Computed values

Na4Ga3Ge3O12(BH4) (P-43n); r2SCAN; nearest neighbours (H–B) 1.22 Å; nearest neighbours (Ge–O) 1.75 Å; nearest neighbours (Ga–O) 1.83 Å; nearest neighbours (Na–O) 2.29 Å
AgAlSTe (I212121, No. 24); r2SCAN+rVV10; density 4.85 g/cm³
AlH2P3O10·2H2O (P2/c, No. 13); r2SCAN+rVV10; energy above hull 9 meV/atom; cohesive energy 4.83 eV/atom; density 2.42 g/cm³ [experiment: Al(H2PO4)3 (phase not stated): density 2.19 g/cm³ (powder, 298 K)]
CeZn2 (Imma, No. 74); r2SCAN; volume 21.2 Å³ per atom [experiment: volume 21.93 Å³/atom (diffraction)]
Ba4CuZn (P4/mmm, No. 123); r2SCAN+rVV10; interband ε2 (0.5 eV) 27; interband ε2 (0.75 eV) 27; interband ε2 (1 eV) 27; interband ε2 (1.25 eV) 24; interband ε2 (1.5 eV) 16; interband ε2 (2 eV) 8.4
Ba3Cu2In9 (Immm); r2SCAN; volume 27.5 Å³ per atom
H3O7UV (P21/c, No. 14); r2SCAN+rVV10; volume 11.4 Å³ per atom
CsCuInCl6 (C2); HSE06; computed least direct gap 3.17 eV
CaYZn4 (Immm, No. 71); r2SCAN; interband ε2 (3 eV) 4.2; interband ε2 (5 eV) 7.5
Sc4SiAsSe2 (P2/m); r2SCAN; interband ε2 (0.5 eV) 0.94; interband ε2 (0.75 eV) 1.9; interband ε2 (1 eV) 4.2; interband ε2 (1.25 eV) 8.1; interband ε2 (1.5 eV) 10; interband ε2 (2 eV) 13
AgAuZr6 (I4/mmm, No. 139); r2SCAN; mean Bader basin volume (Zr) 20.5 Å³; mean Bader basin volume (Ag) 22.6 Å³; mean Bader basin volume (Au) 26.6 Å³
As2Hf6Zn (P-62m, No. 189); r2SCAN; formation energy -0.66 eV per atom
CoNiO7P2 (C2, No. 5); r2SCAN+U shifted to the HSE06 gap; onset of direct absorption at 1 per μm 5.14 eV; computed onset above band gap 0.24 eV; onset of direct absorption at 10 per μm 6.14 eV; direct absorption at 589 nm 0.00 per μm; efficiency of an ideal solar cell 0.5 μm thick by direct absorption 0.0 %
Li5Fe5Si7O24 (P1); r2SCAN+U shifted to the HSE06 gap; onset of direct absorption at 1 per μm 4.57 eV; computed onset above band gap 0.40 eV; onset of direct absorption at 10 per μm 4.86 eV; direct absorption at 589 nm 0.00 per μm; efficiency of an ideal solar cell 0.5 μm thick by direct absorption 0.0 %
Ge13Pt4Y3 (R3c, No. 161); r2SCAN; electrons per atom (filled shells, Y 4d) 2.1; band centre from the Fermi level (filled shells, Y 4d) -3.83 eV; electrons per atom (filled shells, Pt 5d) 8.9; band centre from the Fermi level (filled shells, Pt 5d) -4.69 eV; electrons per atom (filled shells, Ge 4s) 1.5; band centre from the Fermi level (filled shells, Ge 4s) -8.85 eV
CdSnAsP (R3m); r2SCAN+rVV10; quadrupole coupling size (As) 90.4 MHz; highest NQR line (As) 45.2 MHz; field gradient Vzz (P) 7.72 ×10²¹ V/m²; field gradient's asymmetry (P) 0.00